Calculated properties

Experiment gives BaIrO3 (3C) a Debye temperature of 335 K (calorimetric, low-temperature specific heat). rVV10 gives cubic perovskite barium iridium trioxide a longitudinal speed of sound of 5.17 km/s, a transverse speed of sound of 2.59 km/s and a Debye temperature of 362 K.
Experiment gives FeGa3 (P42/mnm) a Debye temperature of 382 K (single crystal, calorimetric, T^3 term of heat capacity below 3 K). vdW-DF3-opt2 gives iron trigallide (#136) a longitudinal speed of sound of 5.33 km/s, a transverse speed of sound of 3.13 km/s and a Debye temperature of 409 K.
In the lab, RuIn3 (P42/mnm) shows a Debye temperature of 258 K (single crystal, calorimetric, specific heat). r2SCAN predicts that RuIn3 (#136) has a longitudinal speed of sound of 4.49 km/s, a transverse speed of sound of 2.55 km/s and a Debye temperature of 297 K.
In the lab, Si3N4 (Fd-3m) shows a longitudinal speed of sound of 12.55 km/s (cubic spinel (gamma), ceramic, Brillouin scattering) and a transverse speed of sound of 7.84 km/s (cubic spinel (gamma), ceramic, Brillouin scattering). In the lab, Si3N4 (phase not stated) shows a Debye temperature of 1248 K. PBEsol gives gamma-trisilicon tetranitride (#227) a longitudinal speed of sound of 12.7 km/s, a transverse speed of sound of 7.95 km/s and a Debye temperature of 1275 K.
When Pd2HfAl (Fm-3m) is measured, the Debye temperature is 177 K (cubic Heusler, calorimetric, heat capacity). PBE gives Heusler Pd2HfAl (#225) a longitudinal speed of sound of 4.15 km/s, a transverse speed of sound of 1.33 km/s and a Debye temperature of 177 K.
Measurements on K (Im-3m) find a longitudinal speed of sound of 2.275 km/s (298 K, quasi-isotropic), a transverse speed of sound of 1230 m/s, or 1.23 km/s (at 12 MHz) and a Debye temperature of 90 K (calorimetric). revPBE+D3 gives body-centered cubic elemental potassium a longitudinal speed of sound of 2.57 km/s, a transverse speed of sound of 1.31 km/s and a Debye temperature of 100 K.
In the lab, HfZn2 (Fd-3m) shows a Debye temperature of 289 K (cubic Laves phase, MgCu2 type, polycrystal, calorimetric, at 0 K, zero field). PBEsol predicts that C15 HfZn2 (Fd-3m) has a longitudinal speed of sound of 4.43 km/s, a transverse speed of sound of 2.46 km/s and a Debye temperature of 325 K.
vdW-DF3-opt2 predicts that Na2Ti2As2O (I4/mmm) has a longitudinal speed of sound of 5.23 km/s, a transverse speed of sound of 2.82 km/s and a Debye temperature of 356 K.
When BP (F-43m) is measured, the Debye temperature is 985 K. r²SCAN+D4 predicts that zinc-blende BP (F-43m) has a longitudinal speed of sound of 11.6 km/s, a transverse speed of sound of 7.66 km/s and a Debye temperature of 1102 K.
Experiment gives KCl (Fm-3m) a longitudinal speed of sound of 4.11 km/s (sylvite, polycrystal, pore-free evaporite rock, mean value), a transverse speed of sound of 2.18 km/s (sylvite, isotropic polycrystal average) and a Debye temperature of 235 K (calorimetric, limit T to 0 K). revTPSS gives rock-salt muriate of potash a longitudinal speed of sound of 3.82 km/s, a transverse speed of sound of 2.18 km/s and a Debye temperature of 222 K.
As measured, Ni (Fm-3m) has a longitudinal speed of sound of 6.04 km/s (polycrystal, 295 K), a transverse speed of sound of 3 km/s (polycrystal, 295 K) and a Debye temperature of 450 K (low-temperature value). r²SCAN+D4 gives Ni (Fm-3m) a longitudinal speed of sound of 6.33 km/s, a transverse speed of sound of 3.45 km/s and a Debye temperature of 519 K.
Experiment gives CuZn (Pm-3m) a Debye temperature of 299 K. revPBE gives β′-CuZn a longitudinal speed of sound of 4.28 km/s, a transverse speed of sound of 1.97 km/s and a Debye temperature of 242 K.
vdW-DF-cx gives NaV2O4 (#15) a longitudinal speed of sound of 6.21 km/s, a transverse speed of sound of 3.27 km/s and a Debye temperature of 454 K.
Measurements on MnGa4 (Im-3m) find a Debye temperature of 389 K (cubic PtHg4 type, calorimetric, relaxation calorimetry). BLYP gives MnGa4 (Im-3m) a longitudinal speed of sound of 4.84 km/s, a transverse speed of sound of 2.95 km/s and a Debye temperature of 366 K.
In experiments on FeSi (P213), the Debye temperature is 680 K (single crystal, from elastic constants, from measured low-temperature elastic constants). rev-vdW-DF2 predicts that B20 iron monosilicide has a longitudinal speed of sound of 8.02 km/s, a transverse speed of sound of 4.73 km/s and a Debye temperature of 703 K.
Experiment gives Ir (Fm-3m) a longitudinal speed of sound of 5380 m/s (fcc, 293 K), a transverse speed of sound of 3050 m/s (fcc) and a Debye temperature of 425 K (A1). BLYP predicts that fcc Ir (Fm-3m) has a longitudinal speed of sound of 5.05 km/s, a transverse speed of sound of 2.93 km/s and a Debye temperature of 389 K.
Experiment gives CrB2 (P6/mmm) a Debye temperature of 690 K (calorimetric, corrected for antiferromagnetic magnon contribution, low-temperature heat capacity). revPBE gives AlB2-type chromium diboride a longitudinal speed of sound of 9.62 km/s, a transverse speed of sound of 5.91 km/s and a Debye temperature of 971 K.
Experiment gives Mg2Pb (Fm-3m) a Debye temperature of 244 K. PBEsol gives Mg2Pb (Fm-3m) a longitudinal speed of sound of 3.70 km/s, a transverse speed of sound of 2.18 km/s and a Debye temperature of 241 K.
PBE gives 1T-hafnium(IV) telluride (#164) a longitudinal speed of sound of 1.90 km/s, a transverse speed of sound of 1.20 km/s and a Debye temperature of 98.8 K.
Experiment gives Nb3Ir (Pm-3n) a Debye temperature of 377 K (calorimetric, specific heat). LDA predicts that A15 Nb3Ir has a longitudinal speed of sound of 5.75 km/s, a transverse speed of sound of 3.01 km/s and a Debye temperature of 391 K.
r2SCAN predicts that YAuGe (#186) has a longitudinal speed of sound of 4.19 km/s.
LDA predicts that LiCa3OsO6 (#167) has a longitudinal speed of sound of 6.22 km/s, a transverse speed of sound of 3.47 km/s and a Debye temperature of 511 K.
As measured, La3Te4 (I-43d) has a Debye temperature of 205 K (calorimetric, low-temperature heat capacity). LAK gives La3Te4 (#220) a longitudinal speed of sound of 3.09 km/s, a transverse speed of sound of 1.28 km/s and a Debye temperature of 132 K.
In experiments on Ca2CuO3 (Immm), the Debye temperature is 521 K (single crystal, calorimetric, heat capacity). PBE+D3 predicts that dicalcium cuprate (#71) has a longitudinal speed of sound of 6.97 km/s, a transverse speed of sound of 3.95 km/s and a Debye temperature of 554 K.